Simulation summary

Q: What does DFT-LDA give for alpha-cesium tin bromide?
A: The cell volume per atom is 36.7 Å^3/atom.

Task: estimate the GGA-PBEsol result for Mg$_{2}$CdZnO$_{4}$ in C2/m (-1% equibiaxial strain in (100)).
Answer: cell volume per atom 10.4 Å^3/atom

Q: What does r²SCAN give for HfWN$_{2}$ in P$\bar{6}$m2 ([1$\bar{1}$00] axis strained uniaxially by -3%)?
A: The cell volume per atom is 10.9 Å^3/atom.

Q: What does GGA-PBEsol give for RbLiFBr in R3m?
A: The cell volume per atom is 22.0 Å^3/atom.

Q: What does GGA-PBEsol give for ZrSiC$_{2}$ in R3m ([0001] axis strained uniaxially by +1.6%)?
A: The cell volume per atom is 13.3 Å^3/atom.

Task: estimate the GGA-PBEsol result for PtPdSi2 in Pmn21 (+3% uniaxial strain along [010]).
Answer: cell volume per atom 14.9 Å^3/atom

Task: estimate the GGA-PBEsol result for Cd$_{3}$ZnSe$_{4}$ in P3m1.
Answer: cell volume per atom 26.8 Å^3/atom

Q: What does SevenNet-l3i5 (machine-learned potential) give for NdRh₃C in Pm-3m, No. 221?
A: The cell volume per atom is 15.2 Å^3/atom.

Task: estimate the GGA-PBEsol result for cubic silver oxide in Pn$\bar{3}$m (-0.5% equibiaxial strain in (001)).
Answer: cell volume per atom 17.3 Å^3/atom
As measured, unstrained Ag2O (Pn-3m) has a volume of 17.50 Å³/atom (diffraction).

Task: estimate the rev-vdW-DF2 result for TaVS$_{5}$ in Cmcm (at 6 gigapascals).
Answer: cell volume per atom 22.5 Å^3/atom

Q: What does PBEsol+D3 give for bütschliite K$_{2}$CaC$_{2}$O$_{6}$ ([1$\bar{1}$00] axis strained uniaxially by +1.5%)?
A: The cell volume per atom is 13.4 Å^3/atom.
Experiment gives unstrained K2CaC2O6 (R-3m) a volume of 13.83 Å³/atom (diffraction).

Task: estimate the GGA-PBE result for thortveitite (scandium disilicate) in C2/m (+1% equibiaxial strain in (001)).
Answer: cell volume per atom 11.9 Å^3/atom
As measured, unstrained Sc2Si2O7 (C2/m) has a volume of 11.47 Å³/atom (diffraction).

Task: estimate the r²SCAN result for Ta$_{3}$W$_{5}$ in Pmmm.
Answer: cell volume per atom 16.6 Å^3/atom

Q: What does PBE+D3 give for Ca$_{4}$SbAs in I4mm?
A: The cell volume per atom is 29.1 Å^3/atom.

Q: What does GGA-PBEsol give for Al$_{2}$AsP in P3m1?
A: The cell volume per atom is 21.7 Å^3/atom.

Q: What does DFT-LDA give for In$_{3}$P$_{2}$As in P3m1 (+0.75% equibiaxial strain in (0001))?
A: The cell volume per atom is 25.8 Å^3/atom.

Q: What does PET-OMat-S+D3(BJ) (machine-learned potential) give for In$_{4}$B$_{3}$P$_{7}$ in Cm?
A: The cell volume per atom is 18.4 Å^3/atom.

Task: estimate the PET-OMat-S (machine-learned potential) result for bismuth phosphate in Cmcm.
Answer: cell volume per atom 13.9 Å^3/atom
Experimentally, BiPO4 (P21/m) has a volume of 13.44 Å³/atom (diffraction).

Task: estimate the MACE-MPA-0 (machine-learned potential) result for HfZr3O8 in Pmm2 (-2.4% uniaxial strain along [010]).
Answer: cell volume per atom 11.6 Å^3/atom

Task: estimate the MACE-MPA-0 (machine-learned potential) result for La2Co3 in Cmce (+1% biaxial strain in the (001) plane).
Answer: cell volume per atom 19.4 Å^3/atom
In the lab, unstrained La2Co3 (Cmce) shows a volume of 19.59 Å³/atom (diffraction).

Task: estimate the PET-OMat-S+D3(BJ) (machine-learned potential) result for GeSi$_{5}$N$_{8}$ in Pm (-1.2% equibiaxial strain in (010)).
Answer: cell volume per atom 10.6 Å^3/atom

Task: estimate the PET-OMat-S+D3(BJ) (machine-learned potential) result for YLaCl6 in P-6 (+3% biaxial strain in the (0001) plane).
Answer: cell volume per atom 25.4 Å^3/atom

Q: What does PET-OMat-S (machine-learned potential) give for HfSn3O8 in Cm?
A: The cell volume per atom is 14.6 Å^3/atom.

Q: What does r²SCAN give for W7Mo in C2/m (+2.4% biaxial strain in the (001) plane)?
A: The cell volume per atom is 16.3 Å^3/atom.